{"compound": "LiNb₇O₁₂", "space_group": "P2₁/c, #14", "method": "HSE", "calculated energy gap [eV]": 0.64}
{"compound": "PtSc₃Si₃", "space_group": "Pnma, #62", "method": "r²SCAN", "calculated energy gap [eV]": 0.00}
{"compound": "GeInS₃", "space_group": "P-31m, #162", "method": "HSE", "calculated energy gap [eV]": 1.91}
{"compound": "NaS₂Sb", "space_group": "C2/m, #12", "experimental value": "NaS2Sb (monoclinic, C2/c): band gap = 1.73 eV (powder, 300 K, UV-Vis diffuse reflectance)", "method": "HSE", "calculated energy gap [eV]": 0.87}
{"compound": "BeGeAs2", "space_group": "I-42d", "method": "HSE", "calculated energy gap [eV]": 1.22}
{"compound": "ZrGeO4", "space_group": "I41/a", "method": "HSE", "calculated energy gap [eV]": 5.83}
{"compound": "BiP₅", "space_group": "Cmc2₁, #36", "method": "HSE", "calculated energy gap [eV]": 0.59}
{"compound": "orthorhombic O₄SiSr₂", "method": "r²SCAN", "calculated energy gap [eV]": 5.33}
{"compound": "Ba₁₁LuO₁₆Sr₄", "space_group": "I4/mmm, #139", "method": "r2SCAN0", "calculated energy gap [eV]": 0.00}
{"compound": "GeO₆TeZn", "space_group": "P312, #149", "system": "start: r²SCAN", "method": "GW (G0W0@r2SCAN)", "calculated energy gap [eV]": 4.62}
{"compound": "CaGa₃LaO₇", "space_group": "Cmm2, #35", "method": "HSE", "calculated energy gap [eV]": 5.03}
{"compound": "BeCu₂GeS₄", "space_group": "I-4, #82", "method": "HSE", "calculated energy gap [eV]": 2.20}
{"compound": "AgGaMgSe₃", "space_group": "Cm, #8", "system": "start: r²SCAN", "method": "GW (G0W0@r2SCAN)", "calculated energy gap [eV]": 1.59}
{"compound": "AgGeSiP3", "space_group": "Cc", "method": "DD-r2SCANH with spin-orbit coupling", "calculated energy gap [eV]": 0.43}
{"compound": "HgSb₄Te₇", "space_group": "P-3m1, #164", "method": "optB86b-vdW", "calculated energy gap [eV]": 0.00}
{"compound": "Al₆Ru", "space_group": "Cmcm, #63", "method": "r²SCAN", "calculated energy gap [eV]": 0.00}
{"compound": "Cu₂KS₃", "space_group": "Cmcm, #63", "method": "HSEsol", "calculated energy gap [eV]": 0.00}
{"compound": "IOSc", "space_group": "C2/m, #12", "method": "HSE", "calculated energy gap [eV]": 3.08}
{"compound": "BaF₇GaMn", "space_group": "C2/c, #15", "method": "HSE", "calculated energy gap [eV]": 5.21}
{"compound": "CuIn₃Sb₂Te₂", "space_group": "C2, #5", "method": "r2SCAN+rVV10", "calculated energy gap [eV]": 0.22}
{"compound": "cubic HfO₇V₂", "space_group": "Pa-3, #205", "method": "r2SCAN+U", "calculated energy gap [eV]": 3.08}
{"compound": "Li₂O₇Si₃", "space_group": "Pbcm, #57", "method": "HSE", "calculated energy gap [eV]": 7.22}
{"compound": "K2Pb2O3", "space_group": "I213", "method": "r2SCAN+rVV10", "calculated energy gap [eV]": 1.87}
{"compound": "CdMgSe₂", "space_group": "P-4m2, #115", "method": "HSE", "calculated energy gap [eV]": 2.44}
{"compound": "O₅PaSb", "space_group": "C2/c, #15", "method": "HSE", "calculated energy gap [eV]": 4.46}
{"compound": "tetragonal zircon BiO₄V", "method": "HSE", "calculated energy gap [eV]": 3.68}
{"compound": "orthorhombic BaGeO₃", "method": "HSE", "calculated energy gap [eV]": 5.49}
{"compound": "La₄OSn₂", "space_group": "I4/mmm, #139", "method": "r²SCAN", "calculated energy gap [eV]": 0.00}
{"compound": "CaO₃Pt", "space_group": "Cmcm, #63", "method": "r2SCAN+rVV10", "calculated energy gap [eV]": 1.67}
{"compound": "LiO₈V₃Zn₂", "space_group": "C2/m, #12", "method": "HSE", "calculated energy gap [eV]": 1.92}
{"compound": "Hf12Zr24C36O", "space_group": "P2/m", "system": "no spin", "method": "r²SCAN", "calculated energy gap [eV]": 0.00}
{"compound": "BeCd₃Te₄", "space_group": "P-43m, #215", "method": "evGW0", "calculated energy gap [eV]": 2.48}